DFT results

Experiment gives BiF3 (Pnma) a formation enthalpy of -899.6 kJ/mol (solution calorimetry). According to PET-MAD-S 1.6 (machine-learned potential), β-BiF3 (remark: doubtful: it relaxed to a cell whose proportions differ from the given one's by over 8%) has a formation energy per atom of -2.64 eV/atom. According to r2SCAN, Ga2ScInO6 (space group R3, rhombohedral) has a calculated max. energy gap near E_F of 3.558 eV and a calculated HOMO-LUMO energy gap ΔE_HL of 3.558 eV. According to PBEsol, the orthorhombic TiLaO3(001) surface (space group Pnma, orthorhombic) (8.3 Å thick film) has a WF of 2.69 eV. At the PBE level, Pb2HfZrO6 (space group P4/mmm) shows a V/N of 14.5 Å^3/atom. At the LDA level, a substitutional I impurity at the S site in TaMoS2Se2 (space group P-6m2, hexagonal) (1 of 8 replaced) shows a density of states within about 0.4 eV of the Fermi energy of 0.275 states/eV per atom. At the PBE+D3(BJ) level, a two-dimensional (2D) nanosheet of ReWSe4 (space group P-1, triclinic) (2L) (remark: doubtful: the cells may differ in a second way, such as a distortion that only some of them made, so their differences needn't come from the stated change) shows a mean NN distance of 2.518 Å, a thickness excluding van der Waals radii of 10.15 Å and an average spacing between adjacent layers of 6.409 Å. According to LDA, a neutral In vacancy in calcite-type InBO3 (space group R-3c) (40-atom cell) has a net spin magnetization integrated over the cell of 3 μ_B and a maximum site-projected spin moment of 0.181 μ_B. When RbCl (Fm-3m) is measured, a = 6.59 Å (293 K). At the PBEsol level, rock-salt RbCl (space group Fm-3m, cubic) shows a unit-cell edge length a of 6.544 Å. At the r2SCAN level, ordered Ga0.375Al0.625Sb0.875As0.125 (space group P1, triclinic) shows a hole effective mass m_h* harmonically averaged over directions of 0.137 m0 and a ΔH_mix relative to Ga3Al5Sb8 (Cm) and Ga3Al5As8 (Cm) of 16.76 meV/atom. According to PET-OMat-S (machine-learned potential), Ca2Si2As2PBr3 (space group Cm, monoclinic) (remark: doubtful: the cell and its end members may not have kept one structure) has a ΔH_mix relative to Ca2Si2As3Br3 (Cm) and Ca2Si2P3Br3 (Cm) of -0.595 meV/atom. According to PBEsol, a neutral H interstitial defect in ordered Mg1.5Zn0.5In (space group P-62m, hexagonal) (36-atom supercell, elemental reference states) (remark: doubtful: it includes the strain energy of another functional's geometry) has an energy of formation of 0.14 eV. According to PBE0@PBE, the ordered Sn0.5Si0.5O2(010) surface (space group Cmmm, orthorhombic) (9.8 Å thick film) has an ionization potential (IP) of 8.73 eV. According to PBEsol, ordered Sc0.5Ga0.5N (space group R-3m, rhombohedral) has a unit-cell edge length a of 3.106 Å and a lattice constant c of 14.75 Å. At the PBE level, the Al3P2As(100) surface (space group Pmn21, orthorhombic) (9.9 Å thick film) shows a specific surface energy of 0.82 J m-2. According to PET-OMat-S (machine-learned potential), the alpha-InCuSe2(110) surface (8.2 Å thick film) has a specific surface energy of 0.32 J m-2. At the r2SCAN level, the neutral Sc self-interstitial in TaScPb2O6 (space group Amm2, orthorhombic) (30 atoms per supercell) shows a calculated max. energy gap near E_F of 1.108 eV and a calculated HOMO-LUMO energy gap ΔE_HL of 0.000 eV. At the PBEsol level, Si4GeC3 (space group P-43m, cubic) shows a V/N of 12.7 Å^3/atom. According to MACE-MPA-0 (machine-learned potential), a neutral Fe antisite on the Co site in CoFe3B2 (space group Fmm2, orthorhombic) (+1.6% biaxial strain in the (010) plane ({110} in the parent tetragonal cell), 24-atom supercell, referenced to the pure elements) has an energy of formation of 0.03 eV. According to rSCAN, a neutral Ti antisite on the Ta site in Al6TaTi (space group Cmmm, orthorhombic) (32 atoms per supercell) has a density of states within about 0.4 eV of the Fermi energy of 0.330 states/eV per atom. At the HSE06@PBE level, a neutral O vacancy (next to 1 In and 2 Ta) in wolframite InTaO4 (space group P2/c) (24-atom cell) shows a calculated max. energy gap near E_F of 3.226 eV and a calculated HOMO-LUMO energy gap ΔE_HL of 3.226 eV. Measurements on undoped RuSb2 (Pnnm) find a band gap of 0.3 eV (powder, 300 K, thermal activation of conductivity). At the B3LYP level, Pd substituting for Ru in marcasite-type RuSb2 (space group Pnnm) (under -2.4% of biaxial strain in the (001) plane, 1 in 8) shows a calculated max. energy gap near E_F of 0.834 eV and a calculated HOMO-LUMO energy gap ΔE_HL of 0.834 eV. According to HSE06@PBE, a sheet of Bi2Sb2SeTe5 (space group Cm) (2 layers) has a calculated E_g^dir of 0.668 eV. At the PBEsol level, a neutral Hf antisite on the Zr site in HfZrCN (space group R3m, rhombohedral) (28 atoms per supercell) shows a density of states within about 0.4 eV of the Fermi energy of 0.234 states/eV per atom. At the PBEsol level, SnKCsCl6 (space group F-43m, cubic) shows an electron effective mass of 0.49 m0.